With OFR2, we obtain for tetragonal ytterbium dirhodium disilicide [I4/mmm] a density of states within about 0.4 eV of the Fermi level of 0.340 states/eV per atom. With r²SCAN, we obtain for the (10-10) face of rhombohedral W5Mo3 [R32] (8.2 Å film) a theoretical band gap of 0.0 eV. With BEEF-vdW, we obtain for a Cl atom occupying a S lattice site (site 1 of 4) in monoclinic CsCr5S8 [C2/m] (6.25% Cl) (remark: not the ground state) a net spin moment of the cell of 31 μB and a largest spin moment on one atom of 3.120 μB. With PET-OMAD-S (machine-learned potential), we obtain for orthorhombic PtZn [Pmmn] a volume of 14 Å³/atom. In experiments on PtZn (P4/mmm), the volume is 14.40 Å³/atom (diffraction).